Within r²SCAN, YIrB [#14] is found to have a density ρ of 9.32 g cm⁻³, an energy relative to competing phases of 11 meV/atom, an E_coh of 6.63 eV/atom and a density of states at the Fermi level of 0.34 per eV per atom.

Ta3W [#123] was studied in r²SCAN, where its mean atomic volume equals 17 Å³ per atom.

AgZrO3 [P21] was studied in r²SCAN, where its ΔH_f equals -2.3 eV/atom.

Mo7B2 [#12] was studied in r²SCAN, where its density ρ equals 9.48 g cm⁻³, its energy relative to competing phases equals 105 meV/atom, its E_coh equals 5.88 eV/atom and its density of states at the Fermi level equals 0.59 per eV per atom.

In2AsN [#140] was studied in r2SCAN+rVV10, where its magnetic moment equals 0.0 Bohr magnetons per atom.

CaCu2O3 [C2/c] was studied in r²SCAN, where its largest atom-resolved magnetic moment equals 0.59 μ_B, its saturation magnetisation μ_0M_s equals 0.00 T and its energetic preference for ferromagnetism over the lowest-lying alternative ordering equals -63.2 meV per magnetic atom. In the lab, CaCu2O3 (Pmmn) shows an ordered moment of 0.2 μB (for Cu).

Within LDA, TbCr3Te3 [#164] is found to have an energy gain of noncollinear order over the lowest collinear state of 31.0 meV per magnetic atom, a stabilisation energy of non-collinear magnetic order at fixed crystal structure of 49.8 meV per magnetic atom, an energy gain of noncoplanar order over the lowest coplanar or collinear state of 0.0 meV per magnetic atom, an energy lowering from the trial's own spin structure to the most stable one found, whether collinear or non-collinear of 31.0 meV per magnetic atom, an angle between the nearest non-collinear spins of 120 ° and an energy of the FM state above the lowest magnetic order (collinear or noncollinear) of 324 meV per magnetic atom.

Li2TlBi [P63/mmc] was studied in r2SCAN+rVV10, where its ΔH_f equals -0.4 eV/atom.

Within r²SCAN, RuAl2Si [#136] is found to have a ΔH_f of -0.4 eV/atom.

Within r²SCAN, InRhTiO5 [#2] is found to have a ΔH_f of -2.0 eV/atom.

Within r2SCAN+rVV10, HfGe4Bi5 [#164] is found to have a ΔH_f of 0.1 eV/atom.

Within HSE06, NaBa3Ge5 [#43] is found to have a density ρ of 5.11 g cm⁻³ and an energy relative to competing phases of 82 meV/atom.